Simulation summary

crystal  symmetry  system  method  average volume per atom [Å³ per atom]  lab value
2H delafossite CuGaO2  -  -  DFT-LDA  10.7  CuGaO2 (R-3m): volume = 11.32 Å³/atom (diffraction)
hexagonal Na3Sb  -  -  PET-OMAD-S (machine-learned potential)  28.9  volume = 29.48 Å³/atom (diffraction)
3R-ScCuO2  -  external pressure of 7.5 GPa  GGA-PBEsol  12.0  ScCuO2 (R-3m) at ambient pressure: volume = 12.75 Å³/atom (diffraction)
hafnium tungsten niobium nitride HfWNb2N4  P-6m2  -  GGA-PBE  10.9  -